| crystal | symmetry | theory | remark | result | lab value |
|---|---|---|---|---|---|
| NdPd3H4 | P-421m | HSE06+D3 | 4f levels left out | theoretical band gap 0.30 eV | - |
| FeVO4 | Cc | r2SCAN+U | - | atomic volume 10.4 Å³ per atom | FeVO4 (Cmcm): volume = 11.86 Å³/atom (diffraction) |
| AlPO4 (101) surface | P21 | DFT-r2SCAN | - | surface energy 0.71 J m⁻² | - |
| Be2NH (01-12) surface | R-3m | DFT-r2SCAN | - | ionization energy 5.59 eV | - |
| ThCr2Si2-type BaCo2As2 | I4/mmm | DFT-r2SCAN | - | heat of formation -0.63 eV/atom | - |
| GeW2O7 | P21 | r2SCAN+U+rVV10 | - | heat of formation -2.03 eV/atom | - |
| MgW3CN4 | R3m | DFT-r2SCAN | - | ρ 12.13 g/cc; energy above the lowest-energy combination of other phases 73 meV per atom; cohesive energy Ec 6.46 eV/atom; N(EF) 0.03 per eV per atom | - |
| BaAg2MnO6 | P21 | DFT-r2SCAN | the magnetic order is undecided | net spin moment 0.10 μB per atom | - |